Compound	Symmetry	Case	Theory	Remark	Result	measured
tetragonal Ta₃Ge₂	#127	Vac_Ta⁰ (6-fold site), 30-atom cell, Ge-rich	r2SCAN meta-GGA	-	formation enthalpy 0.16 eV	-
orthorhombic MgPd₂Au₅	#55	Zn_Au (site 3 of 3), 1 in 20	r2SCAN+SOC	-	density of states within about 0.4 eV of the Fermi energy 0.260 states/eV per atom	-
Ge2TeSeS5	Cm	-	HSE06 hybrid DFT	-	computed electronic band gap 0.49 eV	-
monoclinic Al₃GaC₃	#6	-	HLE16	-	CBM effective mass 0.30 m0	-
tetragonal BeHg₃S₄	#121	Bi_Hg (site 1 of 2), 1 in 24	GGA-PBEsol	doubtful	substitution energy 0.84 eV	-
orthorhombic CaMg₄Ir	#51	Ca_Ir⁰, 24-atom cell, from the pure elements	optB88-vdW	doubtful: it includes the strain energy of another functional's geometry	formation enthalpy 3.26 eV	-
rhombohedral palladium (Pd)	#166	-	MS1	-	volume per atom 14.7 Å^3/atom	Pd (Fm-3m): volume 14.75 Å³/atom (diffraction)
rhombohedral SrMgZn₂	#166	-	DFT-LDA	-	volume per atom 23.5 Å^3/atom	-
monoclinic Ti₂IrSi₂	#12	(010) face, 7.7 Å film	HSE06 hybrid DFT	-	density of states within about 0.2 eV of the Fermi energy 0.486 states/eV per atom	-
trigonal Pt₂Bi₃Te	#147	Br_Te, 1 in 6	optB88-vdW	doubtful: it includes the strain energy of another functional's geometry	substitution energy 0.17 eV	-
CaScCuS2Te	Cmcm	neutral Cu interstitial, 36-atom cell, from the pure elements	GAM	doubtful: it includes the strain energy of another functional's geometry	formation enthalpy 1.51 eV	-
monoclinic HfS₂Br₂	#12	-	HSE12	doubtful	CBM effective mass 2.12 m0	-
tetragonal SrHN	#107	(110) face, 10.6 Å film	DFT-LDA	-	E_vac − E_CBM 1.65 eV	-
triclinic Mg₂Al₄Ti₂SO₁₁	#1	far pair	r2SCAN+rVV10	-	pairwise interaction energy ΔE_int (positive = repulsive) -0.249 eV	-
trigonal Ba₃FeTaNbO₉	#156	-	GGA-PBEsol	-	enthalpy of formation -2.81 eV per atom	-
tetragonal RuAl₃	#136	-	HSEsol	-	computed direct band gap 1.238 eV	-
TiCo6Sn6	P6/mmm	(10-11) surface, 8.0 Å film	SevenNet-0 (machine-learned potential)	-	E_surf 0.91 J/m2	-
WSeS	C2/m	-	HSE06+D3(BJ)	doubtful: it includes the strain energy of another functional's geometry	mixing energy relative to WSe₂ and WS₂ in the P63/mmc structure 1.748 meV/atom	-
MoIr8	-	(100) film, about 8 Å thick ({110} on the underlying cubic axes), with Pt for the outermost Ir	r2SCAN meta-GGA	-	density of states within about 0.2 eV of the Fermi energy 1.075 states/eV per atom	-
hexagonal Mg₃RuPd₂Sn₃	#189	Ga_Sn, 1 in 9	HSE06 hybrid DFT	-	substitution energy -0.09 eV	-
orthorhombic Ca₄CuAg₃Co₂O₄S₄	#21	-	BEEF-vdW	doubtful: it includes the strain energy of another functional's geometry	enthalpy of formation -1.29 eV per atom	-
tetragonal Ga₂TeSe₄	#87	-	GGA-PBEsol	-	average ε∞ 10.95; mean long-wavelength refractive index 3.309	-
CeIrGe3	I4mm	-	optPBE-vdW	-	highest spin moment of any atom 0.676 μ_B	ordered moment 0.62 μB (for Ce, 1.5 K, powder neutron diffraction)
cubic ScNi	#221	(110) face, 13.3 Å film	DFT-LDA	-	density of states within about 0.2 eV of the Fermi energy 0.712 states/eV per atom	-